First-principles data

According to r2SCAN, InBNP in No. 160 (at 15 GPa) has a computed minimum vertical band gap of 0.484 eV. At the HSE06 level, Sr2Sc3InO8 in Cm (+1.5% biaxial strain in the (100) plane) shows a computed minimum vertical band gap of 4.795 eV, an energy relative to the unstrained structure of 4.855 meV/atom and an average in-plane stress (tensile positive) of 3.990 GPa. At the DD-r²SCANH+SOC level, Ga₃AlSb₄ in No. 115 shows a computed minimum vertical band gap of 0.800 eV. According to DD-r²SCANH, Tl₂SCl₆ in No. 225 (on the lattice of Cs2SCl6) has a computed minimum vertical band gap of 4.021 eV. According to HSE06, MgZn2SeTe2 in P3m1 has a computed minimum vertical band gap of 1.703 eV and a mh* (harmonic average over directions) of 0.298 m_e. At the PBEsol0 level, PtN₂O₂ in No. 166 (+3% biaxial strain in the (0001) plane) shows a computed minimum vertical band gap of 4.346 eV. According to HSE06, Al₂Se₃ in No. 9 (+2% biaxial strain in the (001) plane) has a computed minimum vertical band gap of 2.901 eV, an energy relative to the unstrained structure of 3.463 meV/atom and an average in-plane stress (tensile positive) of 1.031 GPa. Measurements on unstrained Al2Se3 (Cc) find a band gap of 3.1 eV. According to HSE06, AuNO₃ in No. 167 has a computed minimum vertical band gap of 1.660 eV. According to TASK, rutile-type ZrO2 in P42/mnm (+3% biaxial strain in the (001) plane) has a computed minimum vertical band gap of 4.691 eV. When unstrained ZrO2 (monoclinic, P21/c) is measured, the smallest direct gap is 5.3 eV (electron energy loss spectroscopy). According to HSE06, TlLaTe₂ in No. 160 has a computed minimum vertical band gap of 2.454 eV. At the HISS+SOC level, BaO in No. 194 (started as wurtzite) shows a computed minimum vertical band gap of 4.086 eV. Experiment gives BaO (NaCl type, Fm-3m) a smallest direct gap of 3.98 eV (single crystal, 2 K, direct gap at X point). At the r2SCAN level, BeO in F-43m (+1.5% biaxial strain in the (001) plane) shows a computed minimum vertical band gap of 8.216 eV. In the lab, unstrained BeO (wurtzite, P63mc) shows a band gap of 10.6 eV. According to HSE06, Ge3Si2 in R-3m (+3% biaxial strain in the (0001) plane) has a computed minimum vertical band gap of 0.645 eV, an energy relative to the unstrained structure of 23.28 meV/atom and an average in-plane stress (tensile positive) of 5.422 GPa. According to HSE06+D3(BJ), TiClBr₃ in No. 9 has a computed minimum vertical band gap of 2.840 eV. According to MGGAC, Sr₂CdI₆ in No. 162 (at 4.5 GPa) has a computed minimum vertical band gap of 3.156 eV. At the HSE06 level, hexagonal CdSe (+0.75% uniaxial strain along [11-20]) shows a computed minimum vertical band gap of 1.551 eV. In the lab, unstrained CdSe (wurtzite, P63mc) shows a band gap of 1.75 eV (298 K). According to DD-r²SCANH, Li₃NbSe₂Te₂ in No. 35 has a computed minimum vertical band gap of 3.741 eV. At the vdW-DF2 level, ScKTe₂ in No. 164 (on the lattice of ScAgTe2) shows a computed minimum vertical band gap of 1.130 eV. According to HSE06, beta-Y2Si2O7 in C2/m (+2% biaxial strain in the (001) plane, other dimensions held) has a computed minimum vertical band gap of 6.363 eV. At the HSE06 level, Li₂AlGaI₈ in No. 5 (+1.5% uniaxial strain along [001]) shows a computed minimum vertical band gap of 3.817 eV. At the HSE06 level, B5PAsSb3 in R3m (-1.5% biaxial strain in the (10-10) plane) shows a computed minimum vertical band gap of 1.697 eV, an energy relative to the unstrained structure of 7.104 meV/atom and an average in-plane stress (tensile positive) of -4.945 GPa. At the HSE06 level, Pt₂S₂ClF₃ in No. 1 shows a computed minimum vertical band gap of 3.181 eV. At the PBEsol level, Ca₂AuAs in No. 225 shows a computed minimum vertical band gap of 0.181 eV. At the HSE06 level, KAgSe in No. 129 (+1.8% shear strain between [001] and [110]) shows a computed minimum vertical band gap of 1.367 eV, an energy relative to the unstrained structure of 0.351 meV/atom and a shear stress component of 0.236 GPa.